DFT results

the Sc-Ti-Co-Pd compound ScTi4Co3Pd12 (P4mm) was studied in r2SCAN, where its shear modulus equals 86 GPa and its modulus of elasticity equals 222 GPa. The (001) surface of TlCaCd4O(OH)6F5 (Pm) was studied in r²SCAN+rVV10 (remark: may be polar), where its surface energy per unit area equals 0.83 J/m^2. Within r²SCAN+rVV10, Hg2Ag2GeO5 (P1) is found to have a net spin moment of 0.00 Bohr magnetons per atom. Within r2SCAN, CdK4SbAs (R3m) is found to have a shear modulus of 7 GPa and a modulus of elasticity of 17 GPa. the tungsten oxide W5O12 (Pbcn) was studied in r²SCAN+U, where its volumetric mass density equals 5.90 g cm⁻³. ordered Ta0.5Nb0.5Sb (C2/m) was studied in r²SCAN+rVV10, where its V/N equals 21.3 Å³ per atom. Within r²SCAN+U, the nickel zirconium oxide Ni2ZrO5 (P-1) is found to have a volumetric mass density of 5.03 g cm⁻³ and a decomposition energy (negative if stable) of 258 meV/atom. Experimentally, CsAu (Pm-3m) has a band gap of 2.5 eV. the Cs-Au compound CsAu (F-43m) was studied in HSE06, where its calculated energy band gap equals 3.36 eV.